According to DD-RSH-CAM, a neutral Cd vacancy (site 2 of 4) in Cd4S3Te (Pm) (32-atom cell) (remark: doubtful: the moment doesn't fit the electron count, so bands are partly filled on this k-mesh) has a computed width of the largest electronic gap close to E_F of 1.403 eV, a computed electronic gap between occupied and empty levels of 0.000 eV, a M_tot per cell of 1.25 Bohr magnetons and a maximum local spin moment of 0.169 Bohr magnetons.
At the HSE06 level, orthorhombic InAl3PAs3 (Pmm2, orthorhombic) shows a computed width of the largest electronic gap close to E_F of 1.913 eV and a computed electronic gap between occupied and empty levels of 1.913 eV.
At the HSE06 level, Mg substituting for Ag (Mg_Ag) (site 2 of 4) in monoclinic Ag4HgGe2S7 (Cc, monoclinic) (1/8 substitution) shows a computed width of the largest electronic gap close to E_F of 1.432 eV and a computed electronic gap between occupied and empty levels of 0.000 eV.
In experiments on AgAlO2 (R-3m), the band gap is 3.2 eV (3-layer polytype, powder, diffuse reflectance). At the HSE06 level, delafossite AgAlO2 (R-3m, rhombohedral) shows a computed width of the largest electronic gap close to E_F of 2.841 eV and a computed electronic gap between occupied and empty levels of 2.841 eV.
At the TASK level, Ru substituting for Si (Ru_Si) in pyrite-type SiN2 (6.25% Ru doping) shows a computed width of the largest electronic gap close to E_F of 3.198 eV and a computed electronic gap between occupied and empty levels of 0.000 eV.
As measured, undoped Sr3Ti2O7 (I4/mmm) has a band gap of 3.44 eV (powder, 295 K, diffuse reflectance). According to DD-r²SCANH, Hf substituting for Sr (9-fold site) in Ruddlesden–Popper Sr3Ti2O7 (I4/mmm) (8.33% Hf) (remark: doubtful: the moment doesn't fit the electron count, so bands are partly filled on this k-mesh) has a computed width of the largest electronic gap close to E_F of 3.890 eV, a computed electronic gap between occupied and empty levels of 0.000 eV, a M_tot per cell of 1 Bohr magnetons and a maximum local spin moment of 0.197 Bohr magnetons.
At the N12 level, Rb4Cl3Br (I4/mmm) shows a computed width of the largest electronic gap close to E_F of 4.821 eV and a computed electronic gap between occupied and empty levels of 4.821 eV.
According to HSE06, monoclinic Ba2CuTeO6 (C2/m, monoclinic) (remark: doubtful) has a computed width of the largest electronic gap close to E_F of 2.845 eV.
According to SCAN+rVV10, Ge substituting for Sn (Ge_Sn) (6-fold site) in orthorhombic CaSn2O4 (Imma, orthorhombic) (1/8 substitution) has a computed width of the largest electronic gap close to E_F of 1.714 eV and a computed electronic gap between occupied and empty levels of 1.714 eV.
At the LDA level, a neutral Se vacancy defect (Vac_Se) in a sheet of Sb2SSeTe (20-atom supercell) shows a computed width of the largest electronic gap close to E_F of 0.428 eV and a computed electronic gap between occupied and empty levels of 0.428 eV.
At the vdW-DF2 level, Sc substituting for La (Sc_La) in monoclinic La2W3O12 (C2/c, monoclinic) (1/4 substitution) shows a computed width of the largest electronic gap close to E_F of 3.655 eV and a computed electronic gap between occupied and empty levels of 3.655 eV.
According to HSE06, K4Y2Sb2Se7I (P1) (middle pair) has a computed width of the largest electronic gap close to E_F of 1.317 eV and a computed electronic gap between occupied and empty levels of 1.317 eV.